Computed values

1. rhombohedral YFe$_{2}$Al (R$\bar{3}$m): r2SCAN atomic volume 16 A^3/atom
2. hexagonal Zr$_{5}$CuSb$_{3}$ (P6$_{3}$/mcm): r2SCAN atomic volume 21 A^3/atom
3. rhombohedral Mg$_{3}$IrO$_{6}$ (R$\bar{3}$): r2SCAN atomic volume 11 A^3/atom
4. In3TaO7 (C2221), no spin: r2SCAN atomic volume 12 A^3/atom
5. monoclinic YHf$_{5}$N$_{6}$ (C2/m): r2SCAN atomic volume 12 A^3/atom
6. orthorhombic ThSc$_{2}$Co (Cmcm): r2SCAN+rVV10 atomic volume 22 A^3/atom
7. monoclinic Y$_{5}$GeTe$_{5}$ (C2/m): r2SCAN+rVV10 atomic volume 31 A^3/atom
8. monoclinic Pt$_{11}$AlGe$_{24}$ (P2/m): r2SCAN atomic volume 18 A^3/atom
9. tetragonal Mg$_{2}$Pt$_{3}$In (P4/mmm): r2SCAN+rVV10 atomic volume 16 A^3/atom
10. Hf5Al3N (P63/mcm): PBEsol atomic volume 17 A^3/atom
11. monoclinic Hf$_{6}$C$_{5}$ (C2/m): r2SCAN atomic volume 14 A^3/atom
12. tetragonal Tl$_{2}$SnSb (P4mm): r2SCAN atomic volume 30 A^3/atom
13. tetragonal AgInTe$_{2}$ (I$\bar{4}$2d): r2SCAN atomic volume 34 A^3/atom; vs experimental value: volume 33.02 Å³/atom (diffraction)
14. PdSnSe3 (C2/m): r2SCAN+rVV10 atomic volume 26 A^3/atom
15. tetragonal BeCdSi$_{2}$P$_{4}$ (I$\bar{4}$2m): r2SCAN+rVV10 atomic volume 19 A^3/atom
16. Hf6Pd7Al16 (Fm-3m): r2SCAN+rVV10 atomic volume 16 A^3/atom
17. BaCaLaBiO6 (Cmme), no spin: r2SCANh atomic volume 15 A^3/atom
18. TiNiSi-type LaPtSn (Pnma): r2SCAN atomic volume 24 A^3/atom; vs experimental value: volume 23.63 Å³/atom (diffraction)
19. monoclinic Zr$_{5}$NbC$_{6}$ (C2/m): LDA atomic volume 12 A^3/atom
20. monoclinic SrHg$_{2}$Te$_{3}$ (Cc): r2SCAN+rVV10 atomic volume 34 A^3/atom
21. NbRh (P4/mmm): r2SCAN atomic volume 16 A^3/atom; vs experimental value: volume 15.38 Å³/atom (diffraction)
22. cubic SiAs$_{4}$S$_{8}$ (F$\bar{4}$3m): r2SCAN+rVV10 atomic volume 22 A^3/atom
23. tetragonal CuIn$_{3}$P$_{2}$Te$_{2}$ (P$\bar{4}$m2): r2SCAN atomic volume 28 A^3/atom
24. triclinic Bi$_{11}$In$_{20}$RuSe$_{48}$ (P1): r2SCAN+rVV10 atomic volume 28 A^3/atom
25. cubic MgZnGe (F$\bar{4}$3m): r2SCAN atomic volume 19 A^3/atom
26. monoclinic LaAs$_{2}$P$_{3}$ (P2$_{1}$/m): HSE06 atomic volume 23 A^3/atom
27. calcite CaCO$_{3}$ (R$\bar{3}$c): r2SCAN+rVV10 atomic volume 12 A^3/atom; vs experimental value: volume 12.14 Å³/atom (diffraction)
28. trigonal Ni$_{2}$PdSb$_{6}$ (P$\bar{3}$1m): r2SCAN+rVV10 atomic volume 22 A^3/atom
29. tetragonal Hf$_{3}$Re$_{2}$Ag (P4/mmm): r2SCAN atomic volume 18 A^3/atom
30. orthorhombic SrZnSnSe$_{4}$ (Ama2): r2SCAN+rVV10 atomic volume 28 A^3/atom
31. face-centered cubic Pr: r2SCAN atomic volume 37 A^3/atom; vs experimental value: volume 34.37 Å³/atom (diffraction)
32. monoclinic Ag$_{2}$InGaO$_{4}$ (P2/m): r2SCAN+rVV10 atomic volume 13 A^3/atom